GAM predicts that SrRu2O6 in P-31m (-1.6% biaxial strain in the (10-10) plane) has a V/N of 13.9 Å^3/atom.
vdW-DF predicts that tetragonal Sr2BaAl in P4mm has a V/N of 44.0 Å^3/atom.
PBEsol+D3(BJ) gives tetragonal HgS (mercuric sulfide) in P42/mnm a V/N of 26.5 Å^3/atom. When HgS (F-43m) is measured, the volume is 25.05 Å³/atom (diffraction).
optB88-vdW gives rhombohedral ScAlN2 in R3m a V/N of 12.5 Å^3/atom.
r2SCAN+D3(BJ) predicts that monoclinic C6N4 (TCNE) in P21/c (pressurized to 0.5 GPa) has a V/N of 14.4 Å^3/atom.
r2SCAN-L predicts that MgLu2HfO6 in R-3 has a V/N of 12.4 Å^3/atom.
DFT-PBEsol predicts that monoclinic Mg2ZnSSeTe in C2 has a V/N of 25.6 Å^3/atom.
DFT-PBEsol gives cubic YScIrZn in F-43m a V/N of 18.7 Å^3/atom.
r2SCAN+SOC predicts that B2 TiRu in Pm-3m (uniaxial [111] strain of -4.5%) has a V/N of 14.2 Å^3/atom. In the lab, unstrained TiRu (Pm-3m) shows a volume of 14.47 Å³/atom (diffraction).
PET-MAD-S 1.6 (machine-learned potential) predicts that tetragonal SiSe2 (silicon diselenide) in I-42d has a V/N of 26.2 Å^3/atom. When SiSe2 (Ibam) is measured, the volume is 28.25 Å³/atom (diffraction).
vdW-DF2 gives trigonal AlIr2Sn2 in P-3m1 (remark: doubtful: it relaxed to a cell whose proportions differ from the given one's by over 8%) a V/N of 21.2 Å^3/atom.
r2SCAN+D3(BJ)-ATM gives rhombohedral Hg5S3SeTe in R3m a V/N of 28.1 Å^3/atom.